[rev-vdW-DF2] GeC (space group Imm2), sheet, 1 layer: calculated band gap = 0.00 eV
[HSE06@PBE] indium monotelluride (space group P6_3/mmc, No. 194): calculated band gap = 0.70 eV; vs observed: InTe (P63/mmc): band gap = 1.8 eV (film, 2 layers, scanning tunnelling spectroscopy)
[DFT-PBEsol] V2SnMoO8 (space group Immm): calculated band gap = 0.00 eV
[DFT-PBE] SiGe (space group P-3m1, No. 164), (11-20) facet, H-terminated 11.9 Å slab: calculated band gap = 0.94 eV; vs observed: Si0.5Ge0.5 (alloy, amorphous): optical gap = 1.43 eV (film, hydrogenated a-Si,Ge:H, about 50 at.% Ge, magnetron sputtered, Tauc plot)